DFT results

Compound & Symmetry & Theory & Remark & Result & experimental value \\
\hline
cubic Cr$_2$PdSe$_4$ & Fd$\bar{3}$m & DFT (r2SCAN) & metallic, and in good metals electrons carry most of the heat & bulk over shear modulus 6.23; longitudinal sound speed 4.04 km/s; transverse sound speed 1.47 km/s; mean sound speed 1.67 km/s; Debye temperature 181 K; minimum lattice thermal conductivity 0.51 W/(m K) & - \\
triclinic CoRbF$_4$ & P$\bar{1}$ & r²SCAN+U & - & magnetic moment 0.00 μB/atom & - \\
C4H8AsOPS2 & P-1 & r²SCAN+rVV10 & - & calculated band gap 3.32 eV & - \\
rhombohedral PtNi & R$\bar{3}$m & DFT (r2SCAN) & - & site moments (Ni) 1.02 μB; site moments (Pt) 0.22 μB & Ni0.5Pt0.5 (alloy, Fm-3m): ordered moment = 0.28 μB (for Ni, magnetic diffuse neutron scattering), ordered moment = 0.17 μB (for Pt, magnetic diffuse neutron scattering) \\
monoclinic RhTa$_2$S$_6$ & C2/m & r²SCAN+rVV10 & - & reflectance (450 nm) 32 %; reflectance (550 nm) 32 %; reflectance (633 nm) 31 %; reflectance (650 nm) 31 % & - \\
trigonal Eu$_2$PbS$_3$ & P$\bar{3}$m1 & hybrid DFT (HSE06) & - & calculated band gap 1.24 eV & - \\
NbNi2TeSe2 & P21/m & r²SCAN+rVV10 & - & field gradient Vzz (Nb) -5.33 ×10²¹ V/m²; field gradient's asymmetry (Nb) 0.28; quadrupole coupling size (Nb) 41.3 MHz; highest NQR line (Nb) 6.83 MHz; field gradient Vzz (Te) -22.6 ×10²¹ V/m²; field gradient's asymmetry (Te) 0.12 & - \\
rhombohedral YCrB$_2$O$_6$ & R$\bar{3}$ & r²SCAN+U & - & mean spins with what they induce (Cr) 3 μB & - \\
hexagonal Nb$_3$CaSe$_6$ & P6$_3$/mcm & DFT (r2SCAN) & - & reflectance (450 nm) 38 %; reflectance (550 nm) 40 %; reflectance (633 nm) 37 %; reflectance (650 nm) 36 % & - \\
tetragonal GaZn$_9$Ag$_2$ & P4/mmm & DFT (r2SCAN) & elastically unstable & density 8.09 g/cm³ & - \\
tetragonal Pt$_9$Pd$_2$Ti & P4/mmm & DFT (r2SCAN) & - & elastic constant (C11) 331 GPa; elastic constant (C12) 216 GPa; elastic constant (C13) 206 GPa; elastic constant (C33) 336 GPa; elastic constant (C44) 88.9 GPa; elastic constant (C66) 106 GPa & - \\
monoclinic Co$_2$Y$_2$GeSiC & Cm & DFT (r2SCAN) & - & bulk modulus 122 GPa & - \\
monoclinic V$_2$CoF$_9$ & C2 & r²SCAN+U & - & volume 14.4 Å³/atom & - \\
Ca5AuZn2 & I4/mcm & DFT (r2SCAN) & - & electrons per atom (filled shells, Au 5d) 9.9; band centre from the Fermi level (filled shells, Au 5d) -4.59 eV; electrons per atom (filled shells, Zn 3d) 10; band centre from the Fermi level (filled shells, Zn 3d) -7.38 eV & - \\
tetragonal AlLaCaO$_4$ & I4mm & hybrid DFT (HSE06) & - & calculated band gap 4.48 eV & - \\
orthorhombic CsSr$_4$B$_3$O$_9$ & Ama2 & DFT (r2SCAN) & - & formation energy -2.97 eV/atom & - \\
orthorhombic WCa$_3$N$_4$ & Pmn2$_1$ & hybrid DFT (HSE06) & - & calculated band gap 3.87 eV & - \\
trigonal U$_2$AsN$_2$ & P$\bar{3}$m1 & DFT (r2SCAN) & - & interband ε2 (0.5 eV) 34; interband ε2 (0.75 eV) 16; interband ε2 (1 eV) 11; interband ε2 (1.25 eV) 6.9; interband ε2 (1.5 eV) 7.4; interband ε2 (2 eV) 16 & - \\
trigonal PaLiNaCl$_6$ & P$\bar{3}$1c & r²SCAN+rVV10 & - & site moments (Pa) 0.93 μB & - \\
monoclinic ScAgCaS$_3$ & P2$_1$/m & DFT (r2SCAN) & - & electron mass (at 4° from a) 0.43 m_e; electron mass (along b) 0.44 m_e; electron mass (at 4° from the normal to the ab plane) 2.4 m_e & - \\
Mg2Pd6Te & P-62m & DFT (r2SCAN) & - & states at the Fermi level 0.27 per eV per atom & - \\
monoclinic WInO$_4$ & P2$_1$/c & r²SCAN+U & - & distance to the next valence band of its spin 0.00 eV & - \\
monoclinic ZrFe$_2$F$_8$ & C2/m & r²SCAN+U & - & electron effective mass 4.30 m_e & - \\
tetragonal ZnFeY$_2$ & P4/mmm & DFT (r2SCAN) & - & interband ε2 (0.5 eV) 69; interband ε2 (0.75 eV) 43; interband ε2 (1 eV) 23; interband ε2 (1.25 eV) 17; interband ε2 (1.5 eV) 12; interband ε2 (2 eV) 9.7 & - \\